Computed values

At the r2SCAN+rVV10 level, PrSnGe (Cmcm) shows a cell volume per atom of 26.0 A^3/atom.
At the r2SCAN meta-GGA level, vanadium silicide (VSi) (R-3m, #166) shows a cell volume per atom of 14.6 A^3/atom.
According to r2SCAN+rVV10, BaO<sub>4</sub> (C2/c, #15) has a cell volume per atom of 14.1 A^3/atom.
According to r2SCAN meta-GGA, GeSi3 (P-4m2) has a cell volume per atom of 20.7 A^3/atom.
According to r2SCAN meta-GGA, Sc<sub>3</sub>PS<sub>2</sub> (Immm, #71) has a cell volume per atom of 18.1 A^3/atom.
As measured, In4Te3 (Pnnm) has a volume of 31.62 Å³/atom (diffraction). According to HSE06 hybrid DFT, In4Te3 (Pnnm) has a cell volume per atom of 33.2 A^3/atom.
According to r2SCAN+rVV10, lanthanum chromium nitride (La<sub>3</sub>Cr<sub>2</sub>N<sub>6</sub>) (I4/mmm, #139) has a cell volume per atom of 13.4 A^3/atom.
According to r2SCAN meta-GGA, V3GaC (Cmcm) has a cell volume per atom of 12.0 A^3/atom.
According to r2SCAN meta-GGA, monazite-type CaSeO<sub>4</sub> (P2<sub>1</sub>/c, #14) has a cell volume per atom of 13.1 A^3/atom.
In the lab, FeTiO3 (R-3) shows a volume of 10.53 Å³/atom (diffraction). At the r2SCAN+U level, FeTiO3 (P-1) shows a cell volume per atom of 10.6 A^3/atom.
At the r2SCAN meta-GGA level, the Ni-Rh-Al compound NiRhAl<sub>2</sub> (P4/mmm, #123) shows a cell volume per atom of 12.5 A^3/atom.
According to r2SCAN+rVV10, zirconium cobalt silicide (ZrCoSi) (Pnma, #62) has a cell volume per atom of 14.7 A^3/atom.
According to r2SCAN+rVV10, K2Sr(CO3)2 (R-3m) has a cell volume per atom of 14.6 A^3/atom.
According to r2SCAN+rVV10, Tl2Cd5Se8 (I-4m2) has a cell volume per atom of 28.9 A^3/atom.
Measurements on ZnSO4 (Pnma) find a volume of 11.55 Å³/atom (diffraction). At the r2SCAN+rVV10 level, ZnSO<sub>4</sub> (F-43m, #216) shows a cell volume per atom of 19.6 A^3/atom.
According to r2SCAN+rVV10, RbSbTe<sub>2</sub> (R-3m, #166) has a cell volume per atom of 36.8 A^3/atom.
According to r2SCANh, Ti<sub>5</sub>Mg<sub>4</sub>GeO<sub>16</sub> (Cm, #8) has a cell volume per atom of 10.7 A^3/atom.
According to r2SCAN meta-GGA, calcium silver oxide (CaAgO<sub>2</sub>) (C2/m, #12) has a cell volume per atom of 13.3 A^3/atom.
According to HSE06 hybrid DFT, SnBe<sub>8</sub>Si<sub>7</sub>As<sub>4</sub>P<sub>12</sub> (P1, #1) has a cell volume per atom of 17.5 A^3/atom.
At the r2SCAN+rVV10 level, LuYO<sub>4</sub> (P3m1, #156) shows a cell volume per atom of 13.2 A^3/atom.
According to r2SCAN meta-GGA, ErCu4Al (P-6m2, No. 187) has a cell volume per atom of 14.9 A^3/atom.
At the revTPSS level, Zr3NbC4 (R-3m) shows a cell volume per atom of 12.4 A^3/atom.
According to r2SCAN meta-GGA, the Y-Pd-Sn compound YPdSn (Pnma, #62) has a cell volume per atom of 22.1 A^3/atom.
According to r2SCAN+rVV10, barium cadmium oxide (Ba<sub>3</sub>CdO) (I4/mcm, #140) has a cell volume per atom of 32.7 A^3/atom.